{"compound": "chalcopyrite copper aluminum disulfide", "method": "DFT-PBEsol", "low-frequency dielectric constant": 8.8, "experimental value": "static permittivity = 7"}
{"compound": "orthorhombic Si7C", "space_group": "Pmm2", "system": "uniaxially strained by -1.2% along [010]", "method": "DFT-PBEsol", "volume per atom [Å^3/atom]": 17.0}
{"compound": "hexagonal Hf2GeN", "space_group": "P63/mmc", "system": "(0001) in-plane biaxial strain of +2.4%", "method": "LAK", "density of electronic states g(E) within roughly 0.2 eV on either side of the Fermi level [states/eV per atom]": 0.376, "mean in-plane stress (negative in compression) [GPa]": 4.808}
{"compound": "Pb2SnSTeSe", "space_group": "C2", "method": "r2SCAN+SOC", "remark": "doubtful: it includes the strain energy of another functional's geometry", "Pb2SnSSe2–Pb2SnSTe2 mixing energy (Imm2 endmembers as reference) [meV atom⁻¹]": 13.40}
{"compound": "rhombohedral Si5CGe4", "space_group": "R3m", "method": "DFT-PBEsol", "lowest optical-branch frequency at the BZ center (negative for an imaginary mode) [cm⁻¹]": 60.07}
{"compound": "rhombohedral Mg2RuGa3", "space_group": "R-3m", "method": "SevenNet-l3i5 (machine-learned potential)", "volume per atom [Å^3/atom]": 16.8}
{"compound": "tetragonal Rb2MnI4", "space_group": "I4/mmm", "system": "(001) plane strained biaxially by -2.25%, remaining dimensions unchanged", "method": "r2SCAN+rVV10", "largest local spin magnetic moment μ_spin [μB]": 4.551}
{"compound": "trigonal GeZr2S3Se3", "space_group": "P3m1", "system": "(10-10) in-plane biaxial strain of -0.75%", "method": "r2SCAN+rVV10", "volume per atom [Å^3/atom]": 22.9}
{"compound": "hexagonal MnCo5", "space_group": "P-62m", "method": "MEAM (force field)", "lowest optical-branch frequency at the BZ center (negative for an imaginary mode) [cm⁻¹]": 148.5}
{"compound": "monoclinic Hf2PtSe3STe2", "space_group": "Cm", "method": "SevenNet-l3i5+D3(BJ) (machine-learned potential)", "remark": "without LO-TO splitting", "highest optical phonon frequency at Γ [cm⁻¹]": 294}
{"compound": "tetragonal Fe3Ni4Ga", "space_group": "P4/mmm", "method": "DFT-PBEsol", "lowest optical-branch frequency at the BZ center (negative for an imaginary mode) [cm⁻¹]": 140.1}
{"compound": "monoclinic InAl2GaBAs5", "space_group": "Cm", "system": "(001) plane strained biaxially by +3%, remaining dimensions unchanged", "method": "DFT-r2SCAN", "remark": "without LO-TO splitting", "highest optical phonon frequency at Γ [cm⁻¹]": 556}
{"compound": "tetragonal YHf2N3", "space_group": "I4/mmm", "method": "rev-vdW-DF2", "volume per atom [Å^3/atom]": 12.4}
{"compound": "CaF2-type nickel disilicide", "system": "(111) in-plane biaxial strain of +3.6%", "method": "DFT (LDA)", "density of electronic states g(E) within roughly 0.2 eV on either side of the Fermi level [states/eV per atom]": 0.326, "average v_F [10⁵ m/s]": 6.710, "direction-averaged Drude plasma frequency [eV]": 5.995, "ħω_p,ab [eV]": 6.192, "c-axis Drude plasma frequency [eV]": 5.580, "mean ρ_0 × λ over crystal directions [10⁻¹⁶ Ω m²]": 11.21, "experimental value": "unstrained NiSi2 (Fm-3m): plasma energy = 4.6 eV (Drude fit to optical constants); unstrained NiSi2 (Fm-3m): plasma energy = 4.6 eV"}
{"compound": "tetragonal Nb3Mo", "space_group": "P4/mmm", "method": "vdW-DF3-opt1", "density of electronic states g(E) within roughly 0.4 eV on either side of the Fermi level [states/eV per atom]": 1.137}
{"compound": "monoclinic SnSi5", "space_group": "P2/m", "system": "lattice parameters set to GeSi5 values", "method": "DFT-HSE06", "theoretical E_g (direct) [eV]": 0.244}